MoAlN (P4/nmm, No. 129) by PET-MAD-S 1.6 (machine-learned potential) (remark: without LO-TO splitting) => top optical phonon 621 cm-1
AuIn4 (C2/m, No. 12) by GGA-PBEsol => lattice constant a 6.152 Å, lattice constant b 3.552 Å, lattice constant c 11.07 Å, density 9.152 g/cm³, mean distance to the nearest neighbour 2.922 Å, β of the conventional cell 100.1 °
PtNiGeSi (Pm, No. 6), under uniaxial strain of +1.5% in the [010] direction, other dimensions fixed by GGA-PBE => mean distance to the nearest neighbour 2.427 Å, shortest distance from Pt to its first shell of neighbours 2.462 Å, longest distance from Pt to its first shell of neighbours 3.075 Å
Al5P4Sb (Imm2) by HSE06@PBE => calculated smallest direct gap 1.235 eV
Li2GaAlGe2 (R3m) by GGA-PBEsol (remark: without LO-TO splitting) => top optical phonon 378 cm-1
Zr4Cr3N7 (C2/m), -1% uniaxial strain along [100] by MACE-MPA-0 (machine-learned potential) => energy relative to the unstrained cell 1.069 meV/atom, uniaxial stress, positive in tension -3.209 GPa
MgCd3Zn4O8 (P3m1, No. 156), (0001) plane strained biaxially by +1.5% by CHGNet 0.3.0 (machine-learned potential) => energy relative to the unstrained cell 2.496 meV/atom, mean in-plane stress, positive in tension 1.762 GPa
Mn5CdSe (P4/mmm, No. 123) by GGA-PBEsol => volume 14 Å³/atom
TiSn3Se8 (R-3m, No. 166) by SevenNet-0 (machine-learned potential) => lowest optical phonon at the zone centre (negative if imaginary) 30.33 cm⁻¹
GeSb2SeTe3, free-standing 2D crystal, uniaxial ε = -1% along the shortest lattice translation by LDA (remark: doubtful: the k-points may have missed a band edge, or a crossing of bands) => ionization energy 5.2 eV
rhombohedral Sb (R-3m), +2% biaxial strain in the (0001) plane by GGA-PBE (remark: doubtful) => density of states within about 0.2 eV of the Fermi level 0.057 states/eV per atom
InGaSSe (P-3m1, No. 164), +3.6% biaxial strain in (0001), no Poisson relaxation by PET-MAD-S 1.6+D3(BJ) (machine-learned potential) => energy relative to the unstrained cell 20.74 meV/atom, mean in-plane stress, positive in tension 3.362 GPa
LiTiRh2 (Fm-3m) by GGA-PBEsol => energy of formation -0.6 eV/atom
ZrSnS2Se2 (C2, No. 5), -1.5% axial strain in the [010] direction by GGA-PBEsol (remark: doubtful: it relaxed to a cell whose proportions differ from the given one's by over 8%) => calculated smallest direct gap 1.093 eV
SrH4O3 (Pmc21), +0.8% biaxial strain in the (100) plane by PBE+D3(BJ) (remark: doubtful) => hole mass (harmonic mean over directions) 3.247 m_e
CdZnTe2 (Cm), -1.5% biaxial strain in the (001) plane by GGA-PBEsol => hole mass (harmonic mean over directions) 0.198 m_e, energy relative to the unstrained cell 3.096 meV/atom, mean in-plane stress, positive in tension -1.005 GPa
Ge7Si3 (R3m) by SevenNet-l3i5 (machine-learned potential) => volume 23 Å³/atom
Na2CoSnO4 (C2/m, No. 12), (001) plane strained biaxially by -1% by GGA-PBE => volume 12 Å³/atom
cubic ZrO2, pressurized to 2.5 GPa by GGA-PBE => lowest optical phonon at the zone centre (negative if imaginary) 231.7 cm⁻¹, mean electronic relative permittivity 5.803, long-wavelength refractive index (mean over directions) 2.409, birefringence (extraordinary less ordinary index) 0.000; vs experiment: ZrO2 (baddeleyite, P21/c) at ambient pressure: size of the birefringence = 0.07 (single crystal, at 589 nm); ZrO2 (cubic, Fm-3m) at ambient pressure: electronic permittivity = 4.8, refractive index = 2.16 (single crystal, at 589 nm, synthetic cubic zirconia gem)
antifluorite Mg2C by MACE-MPA-0 (machine-learned potential) (remark: without LO-TO splitting) => top optical phonon 304 cm-1
Na2PbO2 (C2/c, No. 15) by GGA-PBE => energy of formation -1.2 eV/atom
hexagonal close-packed Ru by GGA-PBE => volume 14 Å³/atom; vs experiment: volume = 13.57 Å³/atom (diffraction)
FeCo2Si6 (P-3m1, No. 164) by GGA-PBEsol => volume 13 Å³/atom
Mo2S3Se (Imm2, No. 44), (001) plane strained biaxially by -1.5% by GFN1-xTB (tight binding) (remark: doubtful: it relaxed to a cell whose proportions differ from the given one's by over 8%) => calculated smallest direct gap 0.942 eV
B2NP (P3m1, No. 156) by GFN1-xTB (tight binding) => mean electron mass 0.74 m_e
rocksalt ZrC by WC => density of states within about 0.2 eV of the Fermi level 0.153 states/eV per atom, mean Fermi velocity 5.630 10⁵ m/s
CsRbPbCl6 (F-43m, No. 216) by PBE0@PBE => calculated smallest direct gap 3.160 eV
WVO4 (Pmn21), +3% biaxial strain in the (010) plane, other dimensions held by GGA-PBE => net moment 0.3 μB/atom
InHF2 (P4/mmm, No. 123) by GGA-PBEsol => volume 16 Å³/atom
HfTiS4 (P-3m1), +1.2% uniaxial strain along [0001] by PBE+D3(BJ) (remark: doubtful: the gap is so narrow that the bands may be inverted) => hole mass (harmonic mean over directions) 0.552 m_e
KTi2CP (P4mm), -2.25% biaxial strain in the (110) plane by GGA-PBEsol => volume 21 Å³/atom
BaTl2 (P6_3/mmc, No. 194), (0001) plane strained biaxially by +0.5% by MACE-MPA-0 (machine-learned potential) => volume 36 Å³/atom